{"formula": "TiNbC", "sg": "P3m1, #156", "xc": "DFT (PBEsol)", "density of states within about 0.2 eV of the Fermi energy [states/eV per atom]": 0.968, "⟨v_F⟩ [10⁵ m/s]": 2.629, "directionally averaged bare plasma frequency [eV]": 4.199, "ħω_p,ab [eV]": 4.300, "unscreened plasma frequency along c [eV]": 3.989, "⟨ρλ⟩ (orientational average) [10⁻¹⁶ Ω m²]": 8.547}
{"formula": "TaC2", "sg": "P6/mmm", "case": "on the lattice of TaB2", "xc": "r2SCAN meta-GGA", "density of states within about 0.2 eV of the Fermi energy [states/eV per atom]": 0.456, "⟨v_F⟩ [10⁵ m/s]": 8.271, "directionally averaged bare plasma frequency [eV]": 10.20, "ħω_p,ab [eV]": 10.49, "unscreened plasma frequency along c [eV]": 9.598, "⟨ρλ⟩ (orientational average) [10⁻¹⁶ Ω m²]": 4.442}
{"formula": "zirconium nitride", "sg": "Fm-3m, #225", "case": "lattice fixed to that of ZrC", "xc": "DFT (PBE)", "density of states within about 0.2 eV of the Fermi energy [states/eV per atom]": 0.359, "⟨v_F⟩ [10⁵ m/s]": 9.637, "directionally averaged bare plasma frequency [eV]": 8.394, "⟨ρλ⟩ (orientational average) [10⁻¹⁶ Ω m²]": 6.900, "measured": "ZrN (Fm-3m): plasma energy 7.35 eV (film, 295 K, Drude-Lorentz fit to published optical spectra)"}
{"formula": "AuZnAs", "sg": "F-43m, #216", "xc": "r2SCAN meta-GGA", "density of states within about 0.2 eV of the Fermi energy [states/eV per atom]": 0.222, "⟨v_F⟩ [10⁵ m/s]": 7.911}
{"formula": "YCu", "sg": "Pm-3m", "xc": "AM05", "density of states within about 0.2 eV of the Fermi energy [states/eV per atom]": 0.576, "⟨v_F⟩ [10⁵ m/s]": 5.893}
{"formula": "Hf2ZrNbN4", "sg": "I-4m2", "xc": "DFT (PBE)", "density of states within about 0.2 eV of the Fermi energy [states/eV per atom]": 0.375}
{"formula": "copper", "xc": "r2SCAN meta-GGA", "density of states within about 0.2 eV of the Fermi energy [states/eV per atom]": 0.285, "⟨v_F⟩ [10⁵ m/s]": 11.42, "directionally averaged bare plasma frequency [eV]": 9.274, "⟨ρλ⟩ (orientational average) [10⁻¹⁶ Ω m²]": 6.563, "measured": "plasma energy 8.76 eV (Drude fit to optical data)"}
{"formula": "fluorite-type cobalt disilicide", "case": "at a pressure of 10 GPa", "xc": "DFT (PBE)", "density of states within about 0.2 eV of the Fermi energy [states/eV per atom]": 0.329, "⟨v_F⟩ [10⁵ m/s]": 7.648}
{"formula": "hexagonal vanadium diboride", "case": "at a pressure of 10 GPa", "xc": "DFT (PBEsol)", "density of states within about 0.2 eV of the Fermi energy [states/eV per atom]": 0.373, "⟨v_F⟩ [10⁵ m/s]": 5.271, "Voigt–Reuss–Hill shear modulus [GPa]": 279.0, "VRH Young's modulus [GPa]": 656.5, "C11 [GPa]": 776.2, "C12 [GPa]": 147.0, "measured": "VB2 (P6/mmm) at ambient pressure: Young's modulus 510 GPa"}
{"formula": "omega-titanium", "case": "at a pressure of 6 GPa", "xc": "LAK", "remark": "doubtful: the average over energy may be far from the value at the Fermi level itself, and can even change the other way", "density of states within about 0.2 eV of the Fermi energy [states/eV per atom]": 0.659}
{"formula": "cubic ReO3", "sg": "Pm-3m", "case": "+2.4% biaxial strain in the (001) plane", "xc": "rev-vdW-DF2", "remark": "doubtful", "density of states within about 0.2 eV of the Fermi energy [states/eV per atom]": 0.244}
{"formula": "Ta2CuAl5", "sg": "P4/mmm, #123", "xc": "PW91", "density of states within about 0.2 eV of the Fermi energy [states/eV per atom]": 0.514}